DFT results

* Ga₂Al₃P₂Sb₃ (space group R3m, no. 160): LDA (remark: doubtful: the gap is so narrow that the bands may be inverted) CBM effective mass 0.16 m₀
* TiCu₂Al (space group Fm-3m, no. 225): PET-OMat-S (machine-learned potential) mean atomic volume 13.6 Å3/atom [observed: volume 13.66 Å³/atom (diffraction)]
* Ga2SeS (space group R3m), +2% biaxial strain in the (0001) plane, other dimensions held: HSE06+D3(BJ) calculated bandgap energy 1.84 eV
* NaLi₂Se₉ (space group Imm2, no. 44): r2SCAN density of electronic states g(E) within roughly 0.4 eV on either side of the Fermi level 0.280 states/eV per atom
* B33 NiTi (space group Cmcm, no. 63), (001) biaxial strain, ε = -0.5%: MACE-MPA-0 (machine-learned potential) mean atomic volume 13.8 Å3/atom [observed: unstrained NiTi (P21/m): volume 13.64 Å³/atom (diffraction)]
* WRu₂In (space group P4/mmm, no. 123): r2SCAN density of electronic states g(E) within roughly 0.2 eV on either side of the Fermi level 0.838 states/eV per atom, Fermi-surface average of v_F 4.224 10⁵ m/s, direction-averaged Drude plasma frequency 5.699 eV, Drude ħω_p (ab-plane component) 5.827 eV, c-axis Drude plasma frequency 5.435 eV, ρ × λ (directional average) 7.904 10⁻¹⁶ Ω m²
* Ac₄AsPH₄Br₂ (space group C2/m, no. 12): r2SCAN+D3(BJ)-ATM (remark: doubtful) directionally averaged hole effective mass (harmonic mean) 0.456 m₀
* MgRhZn (space group Amm2, no. 38), +3% biaxial strain in (100), no Poisson relaxation: HSE06 calculated bandgap energy 0.00 eV
* Na₃MnH₆ (space group R-3, no. 148): HSE06 calculated bandgap energy 2.52 eV
* Sr3Sn2O7 (space group Cmmm): PBEsol calculated E_g^dir 2.145 eV
* WPd₃ (space group Fmmm, no. 69): PET-OMat-S (machine-learned potential) mean atomic volume 15.1 Å3/atom
* Y2Sc6N (space group Fm-3m): SevenNet-0 (machine-learned potential) E_form -0.38 eV atom⁻¹
* delafossite AgInO₂ (space group R-3m, no. 166), (11-20) biaxial strain, ε = +1.6%: PBEsol+D3(BJ) elastic strain energy 6.110 meV per atom, mean in-plane stress σ_∥ (positive = tensile) 4.066 GPa
* CsSrCO₃F (space group P-6m2, no. 187), (11-20) biaxial strain, ε = -0.75%: r2SCAN lattice strain perpendicular to the (11-20) planes 0.570 %
* Y₃AlN (space group Pm-3m, no. 221), (111) biaxial strain, ε = -1.6%: r2SCAN (ρλ)_c 22.00 10⁻¹⁶ Ω m², elastic strain energy 7.449 meV per atom, mean in-plane stress σ_∥ (positive = tensile) -3.540 GPa
* Cu2O (space group Fm-3m): PBEsol (remark: without LO-TO splitting) maximum zone-center phonon frequency (no LO-TO splitting) 101 cm⁻¹ [observed: Cu2O (cuprite, Pn-3m): highest zone-centre phonon 605 cm⁻¹ (single crystal, infrared reflectance with Kramers-Kronig transformation)]
* SrBO₃ (space group P1, no. 1): PBEsol mean atomic volume 13.5 Å3/atom
* NbPt (space group Amm2, no. 38), ε_[001] = -0.5%, uniaxial: r2SCAN mean atomic volume 16.6 Å3/atom
* BaFeTeO₆ (space group P312, no. 149): r2SCAN (remark: doubtful) minimum optical phonon frequency ω_min at the Γ point (imaginary modes negative) -594.1 cm⁻¹
* Ti₂SO₂ (space group C2, no. 5): SevenNet-l3i5 (machine-learned potential) E_form -2.26 eV atom⁻¹
* Y₂AuGe (space group Amm2, no. 38): HSE06 minimum optical phonon frequency ω_min at the Γ point (imaginary modes negative) 86.79 cm⁻¹
* Sc₄HfTiIn₆ (space group I4/mmm, no. 139), +2.25% biaxial strain in (001), no Poisson relaxation: PBEsol (remark: without LO-TO splitting) maximum zone-center phonon frequency (no LO-TO splitting) 232 cm⁻¹
* ScAlIn (space group F-43m, no. 216): PBEsol elastic stiffness c44 39.51 GPa, direction-averaged Drude plasma frequency 3.939 eV, ρ × λ (directional average) 14.18 10⁻¹⁶ Ω m², ν_VRH 0.262, polycrystalline longitudinal sound velocity 4.973 km s⁻¹, v_t (polycrystal) 2.823 km s⁻¹
* zincblende ZnSe, +1.12% shear, axes [110] and [001]: r2SCAN lattice thermal conductivity (κ_xx + κ_yy + κ_zz)/3 at 300 K 18.75 W m⁻¹ K⁻¹, κ_l,avg (300 K, no isotope scattering) 19.91 W m⁻¹ K⁻¹ [observed: unstrained ZnSe (F-43m): thermal conductivity 18 W/(m K) (polycrystal, CVD)]